BaFe2O4 [Cc] by r2SCAN+U → volume 14.7 Å³/atom; vs observed: BaFe2O4 (Cmc21): volume = 15.47 Å³/atom (diffraction)
Rb2ZnSb2Te5 [C2/m] by HSEsol → calculated least direct gap 1.17 eV, calculated band gap with spin-orbit coupling 0.80 eV, density 5.22 g/cm³, energy above competing phases 11 meV/atom
Ag2MnCO2F6 [C2/m], start: HSE06 by G₀W₀@HSE06 → band gap by G0W0 from HSE06 4.88 eV, least direct gap within one spin by G0W0 from HSE06 4.88 eV, splitting of the conduction edge between the spins by G0W0 from HSE06 0.56 eV, splitting of the valence edge between the spins by G0W0 from HSE06 0.04 eV
rhombohedral AgBiSe2 [R-3m] by DFT-HSE06 → calculated band gap 0.70 eV; vs observed: AgBiSe2 (P-3m1): band gap = 0.6 eV (at an unstated temperature)
Fe9Rh4Pd3 [Pm-3m], (110) surface by DFT-r2SCAN → surface energy 1.88 J/m2
ZrCo4In [F-43m] by DFT-r2SCAN → net moment 1.09 μB/atom
Y2TaS5 [P-3] by r2SCAN+rVV10 → energy of formation -1.89 eV/atom
La4MgMo2O12 [P-1] by r2SCAN+U → largest atomic moment 0.50 μB, magnetisation 0.00 T, lead of parallel spins over the best other order -2 meV per magnetic atom
InGaV2O6 [Pna21] by DFT-HSE06 → calculated least direct gap 2.53 eV, density 5.67 g/cm³
Na3RuO4 [P2/c] by DFT-r2SCAN → density 4.20 g/cm³, energy above competing phases -68 meV/atom, cohesive energy 4.21 eV/atom
zirconium nitride bromide [Pmmn] by DFT-HSE06 → calculated band gap 2.88 eV
RbAgF4 [I4/mcm] by DFT-r2SCAN → net moment 0.00 μB/atom
Ca3Mg2As2S2 [R3m] by DFT-r2SCAN → volume 24.0 Å³/atom
ZrC2N4 [R3c] by r2SCAN+rVV10 → net moment 0.00 μB/atom
Pa3N4 [I-43d], (310) surface by DFT-r2SCAN → surface energy 1.25 J/m2
MgScCl4 [P3m1] by r2SCAN+rVV10 (remark: the magnetic order is undecided) → net moment 0.17 μB/atom
Mg2ScCr3O6(CO3)2 [P1] by DFT-r2SCAN (remark: the magnetic order is undecided) → largest atomic moment 2.30 μB, magnetisation 0.00 T, lead of parallel spins over the best other order -131 meV per magnetic atom
PbReO3 [Imma] by DFT-r2SCAN → energy of formation -1.38 eV/atom
V2OCl4 [P42/m] by r2SCAN+U+rVV10 → volume 20.0 Å³/atom
titanyl nitrate [P2_1/c] by r2SCAN+rVV10 → energy of formation -1.16 eV/atom
ordered W0.5Mo0.5S4 [P-1] by r2SCAN+D4 → density 3.95 g/cm³, energy above competing phases 14 meV/atom
Ta6GeBi [P-1] by DFT-r2SCAN → net moment 0.00 μB/atom
LiBa3Ni2N3 [Cccm] by DFT-r2SCAN → volume 19.5 Å³/atom
RbNdTa2O6 [Cm] by DFT-r2SCAN (remark: 4f levels left out) → calculated band gap 0.00 eV
KSbTeO6 [P312] by r2SCAN+rVV10 → bulk modulus 62 GPa
YBiIrO5 [P2_1/c] by r2SCAN+rVV10 → largest atomic moment 0.41 μB, magnetisation 0.00 T, lead of parallel spins over the best other order -2 meV per magnetic atom
Co2IrO4 [Pbca] by r2SCAN+U → energy of formation -1.05 eV/atom
Cr5B4 [P-4m2] by DFT-r2SCAN → volume 8.7 Å³/atom
AuCAs [P-3] by r2SCAN+rVV10 → net moment 0.00 μB/atom
V3SnC [Pm-3m], (211) surface by DFT-r2SCAN → work function 4.31 eV
Li2Ti3VN6 [C2/m] by DFT-PBEsol → net moment 0.00 μB/atom
ordered AlSb0.5As0.5 [I-42d] by DFT-r2SCAN → bulk modulus 65 GPa